First-principles data

* ordered CdSe₀.₇₅Te₀.₂₅ (No. 156): bond-order (force field) volume 29 A^3/atom
* ordered Si₀.₅Ge₀.₅ (No. 166): r2SCAN (remark: without LO-TO splitting) ω_max(Γ) 476 cm-1 [observed: Si0.5Ge0.5 (diamond-type random alloy, Fd-3m): highest zone-centre phonon 490 cm⁻¹ (film, 300 K, Raman scattering)]